Fe$_3$Co$_3$As$_2$S in P$\bar{6}$2m, hexagonal; GGA-PBE; site magnetic moment (max.) 1.88 μB; net magnetization 0.65 T; magnitude of the spin polarisation of the Fermi-level density of states 55 %; min(E$_{non}$-FM) − E$_{FM}$ 13 meV per magnetic atom
salesite (Cu(IO$_3$)(OH)); r²SCAN; site magnetic moment (max.) 0.66 μB; net magnetization 0.00 T; min(E$_{non}$-FM) − E$_{FM}$ -22 meV per magnetic atom
CoMn$_4$S$_8$ in C2/m, monoclinic; GGA-PBEsol; site magnetic moment (max.) 1.15 μB; net magnetization 0.00 T; magnitude of the spin polarisation of the Fermi-level density of states 0.0 %; min(E$_{non}$-FM) − E$_{FM}$ -10 meV per magnetic atom
Ca$_2$VTcO$_6$ in P2$_1$/c, monoclinic; r2SCAN+U; site magnetic moment (max.) 1.47 μB; net magnetization 0.00 T; min(E$_{non}$-FM) − E$_{FM}$ -115 meV per magnetic atom
Cr2F5 in P-1; GGA-PBE; site magnetic moment (max.) 2.65 μB; net magnetization 0.00 T; min(E$_{non}$-FM) − E$_{FM}$ -138 meV per magnetic atom; vs measured: Cr2F5 (C2/c): ordered moment = 3.59 μB (for Cr, the larger of two sites', assigned to Cr²⁺, at 2 K, by neutron diffraction, on a powder)
Hg3Mn2Se3 in P-3m1; r2SCAN+rVV10; site magnetic moment (max.) 4.12 μB; net magnetization 0.00 T; magnitude of the spin polarisation of the Fermi-level density of states 0.0 %; min(E$_{non}$-FM) − E$_{FM}$ -11.2 meV per magnetic atom
Ta$_3$VCoOs$_3$ in R$\bar{3}$m, rhombohedral; r²SCAN; site magnetic moment (max.) 1.77 μB; net magnetization 0.00 T; magnitude of the spin polarisation of the Fermi-level density of states 0.0 %; min(E$_{non}$-FM) − E$_{FM}$ -28 meV per magnetic atom
NiMn$_2$Cr$_2$Se$_6$ in P$\bar{3}$m1, trigonal; r2SCAN+rVV10 (remark: the magnetic order is undecided); site magnetic moment (max.) 4.29 μB; net magnetization 0.77 T; magnitude of the spin polarisation of the Fermi-level density of states 100 %
Ba$_2$Fe$_2$OTe$_2$F$_2$ in I4/mmm, tetragonal; r²SCAN; site magnetic moment (max.) 3.29 μB; net magnetization 0.00 T; min(E$_{non}$-FM) − E$_{FM}$ -28 meV per magnetic atom
Ni$_8$O$_9$ in I4/mmm, tetragonal; r2SCAN+U (remark: the magnetic order is undecided); site magnetic moment (max.) 1.67 μB; net magnetization 0.17 T; magnitude of the spin polarisation of the Fermi-level density of states 50 %; min(E$_{non}$-FM) − E$_{FM}$ -20 meV per magnetic atom
CaCu3Co4O12 in Im-3; r²SCAN; site magnetic moment (max.) 0.16 μB; net magnetization 0.07 T; magnitude of the spin polarisation of the Fermi-level density of states 97 %; min(E$_{non}$-FM) − E$_{FM}$ 8 meV per magnetic atom
Li$_2$FeAlO$_4$ in C222$_1$, orthorhombic; r2SCAN+U; site magnetic moment (max.) 3.80 μB; net magnetization 0.00 T; min(E$_{non}$-FM) − E$_{FM}$ -5 meV per magnetic atom
VSb2 in Pnnm; r²SCAN (remark: the magnetic order is undecided); site magnetic moment (max.) 2.36 μB; net magnetization 0.44 T; magnitude of the spin polarisation of the Fermi-level density of states 76 %; min(E$_{non}$-FM) − E$_{FM}$ 1 meV per magnetic atom
RbLiFe$_2$O$_4$ in P6$_3$22, hexagonal; r²SCAN; site magnetic moment (max.) 3.49 μB; net magnetization 0.00 T; min(E$_{non}$-FM) − E$_{FM}$ -452 meV per magnetic atom
Pa$_4$VS$_5$ in R$\bar{3}$m, rhombohedral; r²SCAN (remark: the magnetic order is undecided); site magnetic moment (max.) 2.17 μB; net magnetization 0.02 T; magnitude of the spin polarisation of the Fermi-level density of states 1 %
CaLuCrO4 in Pc; r2SCAN+U; site magnetic moment (max.) 2.37 μB; net magnetization 0.00 T; min(E$_{non}$-FM) − E$_{FM}$ -23.9 meV per magnetic atom
CrGeO$_4$ in I4$_1$md, tetragonal; r²SCAN; site magnetic moment (max.) 1.78 μB; net magnetization 0.41 T; magnitude of the spin polarisation of the Fermi-level density of states 100 %; min(E$_{non}$-FM) − E$_{FM}$ 30 meV per magnetic atom
MnC3S in C2/m; r2SCAN+rVV10; site magnetic moment (max.) 4.19 μB; net magnetization 0.00 T; magnitude of the spin polarisation of the Fermi-level density of states 0.0 %; min(E$_{non}$-FM) − E$_{FM}$ -187 meV per magnetic atom
CePd4Al4 in P4/nmm, No. 129; r²SCAN; site magnetic moment (max.) 0.98 μB; net magnetization 0.00 T; magnitude of the spin polarisation of the Fermi-level density of states 0.0 %; min(E$_{non}$-FM) − E$_{FM}$ -8 meV per magnetic atom
Ni$_7$Rh$_4$H$_4$ in C2/m, monoclinic; r²SCAN; site magnetic moment (max.) 0.85 μB; net magnetization 0.63 T; magnitude of the spin polarisation of the Fermi-level density of states 70 %; min(E$_{non}$-FM) − E$_{FM}$ 67 meV per magnetic atom
Ti$_2$CoCu$_3$In$_2$ in Pn$\bar{3}$m, cubic; r²SCAN; site magnetic moment (max.) 1.59 μB; net magnetization 0.00 T; magnitude of the spin polarisation of the Fermi-level density of states 0.0 %; min(E$_{non}$-FM) − E$_{FM}$ -41 meV per magnetic atom
MnPt3Ge in P4/nmm; GGA-PBE; site magnetic moment (max.) 3.64 μB; net magnetization 0.00 T; magnitude of the spin polarisation of the Fermi-level density of states 0.0 %; min(E$_{non}$-FM) − E$_{FM}$ -229 meV per magnetic atom
LiNiFeCl$_6$ in Pnn2, orthorhombic; r2SCAN+U; site magnetic moment (max.) 4.05 μB; net magnetization 0.00 T; min(E$_{non}$-FM) − E$_{FM}$ -50 meV per magnetic atom
Co$_2$AsO$_6$ in P4$_2$/mnm, tetragonal; GGA-PBE; site magnetic moment (max.) 0.35 μB; net magnetization 0.15 T; magnitude of the spin polarisation of the Fermi-level density of states 65 %; min(E$_{non}$-FM) − E$_{FM}$ 11 meV per magnetic atom
NiBr2 in I41/amd; r2SCAN+rVV10; site magnetic moment (max.) 1.45 μB; net magnetization 0.00 T; min(E$_{non}$-FM) − E$_{FM}$ -181 meV per magnetic atom; vs measured: NiBr2 (CdCl2 type, R-3m): ordered moment = 2 μB (for Ni)
RbCoBr$_3$ in P6$_3$/mmc, hexagonal; r²SCAN; site magnetic moment (max.) 2.58 μB; net magnetization 0.00 T; min(E$_{non}$-FM) − E$_{FM}$ -55 meV per magnetic atom; vs measured: ordered moment = 3.4 μB (for Co, 4.4 K)
CoFeO3 in R-3; GGA-PBE; site magnetic moment (max.) 3.37 μB; net magnetization 0.00 T; min(E$_{non}$-FM) − E$_{FM}$ -29 meV per magnetic atom
Gd$_3$Sc$_2$S$_7$ in C2/m, monoclinic; r²SCAN; site magnetic moment (max.) 6.98 μB; net magnetization 0.31 T; magnitude of the spin polarisation of the Fermi-level density of states 8 %; min(E$_{non}$-FM) − E$_{FM}$ -4 meV per magnetic atom
Y$_6$CoBi$_2$ in P2$_1$/c, monoclinic; r²SCAN; site magnetic moment (max.) 0.54 μB; net magnetization 0.00 T; magnitude of the spin polarisation of the Fermi-level density of states 0.0 %; min(E$_{non}$-FM) − E$_{FM}$ -34 meV per magnetic atom
KMnCl3 in Imma; r2SCAN+rVV10; site magnetic moment (max.) 4.37 μB; net magnetization 0.00 T; min(E$_{non}$-FM) − E$_{FM}$ -69 meV per magnetic atom; vs measured: KMnCl3 (orthorhombic, Pnma): ordered moment = 3.78 μB (for Mn, 1.4 K)
CsCr5Te8 in C2/m; GGA-PBE; site magnetic moment (max.) 2.97 μB; net magnetization 0.09 T; magnitude of the spin polarisation of the Fermi-level density of states 60 %; min(E$_{non}$-FM) − E$_{FM}$ -6 meV per magnetic atom
RbFeO$_2$ in Pna2$_1$, orthorhombic; r2SCAN+U+rVV10; site magnetic moment (max.) 3.66 μB; net magnetization 0.00 T; min(E$_{non}$-FM) − E$_{FM}$ -334 meV per magnetic atom; vs measured: RbFeO2 (Pbca): ordered moment = 3.925 μB (for Fe, neutron powder diffraction)